Calculations on CuPtAl$_2$ in #65 with HSE06 (remark: without LO-TO splitting) yield a highest phonon wavenumber at q = 0 (without LO–TO splitting) of 311 cm^-1.
With r2SCAN, we obtain for ZrMoZn$_4$ in #216 (+1% (111) biaxial strain) (remark: without LO-TO splitting) a highest phonon wavenumber at q = 0 (without LO–TO splitting) of 315 cm^-1.
With PET-OMAD-S (machine-learned potential), we obtain for Ti$_4$TaV$_3$Mn$_2$ in #38 (remark: without LO-TO splitting) a highest phonon wavenumber at q = 0 (without LO–TO splitting) of 297 cm^-1.
Calculations on HfPt$_2$O$_6$ in #162 with MACE-MPA-0+D3(BJ) (machine-learned potential) (remark: without LO-TO splitting) yield a highest phonon wavenumber at q = 0 (without LO–TO splitting) of 727 cm^-1.
Calculations on NaBiTi$_2$O$_6$ in #99 with r2SCAN+D3(BJ)-ATM (remark: without LO-TO splitting) yield a highest phonon wavenumber at q = 0 (without LO–TO splitting) of 807 cm^-1.
In experiments on SO2 (Aea2), the highest zone-centre phonon is 1322 cm⁻¹ (infrared absorption). Calculations on SO$_2$ in #1 with r2SCAN+D3(BJ) (remark: without LO-TO splitting) yield a highest phonon wavenumber at q = 0 (without LO–TO splitting) of 1316 cm^-1.
Calculations on Zn$_2$PBr in #122 (-1.5% uniaxial deformation along [001]) with r2SCAN+D3(BJ)-ATM (remark: without LO-TO splitting) yield a highest phonon wavenumber at q = 0 (without LO–TO splitting) of 417 cm^-1.
Calculations on ordered PtS$_{0.5}$Se$_{0.5}$ in #115 (-3% strain along the [110] axis, no transverse cell relaxation) with HSE06 (remark: without LO-TO splitting) yield a highest phonon wavenumber at q = 0 (without LO–TO splitting) of 455 cm^-1.
With r2SCAN, we obtain for BeZnSe$_2$ in #33 (at 3 GPa) (remark: without LO-TO splitting) a highest phonon wavenumber at q = 0 (without LO–TO splitting) of 537 cm^-1.
With MACE-MPA-0+D3(BJ) (machine-learned potential), we obtain for Mg3PBrI2 in Pm (remark: without LO-TO splitting) a highest phonon wavenumber at q = 0 (without LO–TO splitting) of 410 cm^-1.
Calculations on NaSrAlH6 in F-43m (+3% shear strain between [001] and [110]) with PBEsol (remark: without LO-TO splitting) yield a highest phonon wavenumber at q = 0 (without LO–TO splitting) of 1508 cm^-1.
Calculations on ordered AlP$_{0.4}$As$_{0.2}$Sb$_{0.4}$ in #160 (-1% (0001) biaxial strain) with PBEsol (remark: without LO-TO splitting) yield a highest phonon wavenumber at q = 0 (without LO–TO splitting) of 440 cm^-1.
Calculations on VCo$_3$Te$_4$ in #215 with LDA (remark: without LO-TO splitting) yield a highest phonon wavenumber at q = 0 (without LO–TO splitting) of 294 cm^-1.
Calculations on Cl3IPt in #12 (biaxially strained by +1.2% in the (001) plane) with PET-MAD-S 1.6+D3(BJ) (machine-learned potential) (remark: without LO-TO splitting) yield a highest phonon wavenumber at q = 0 (without LO–TO splitting) of 329 cm^-1.
With PBEsol, we obtain for ZrVC in #65 (remark: without LO-TO splitting) a highest phonon wavenumber at q = 0 (without LO–TO splitting) of 679 cm^-1.
With rVV10, we obtain for Bi4SOSe2Cl4 in Cm (+4.5% uniaxial strain along [001], other dimensions held) (remark: without LO-TO splitting) a highest phonon wavenumber at q = 0 (without LO–TO splitting) of 418 cm^-1.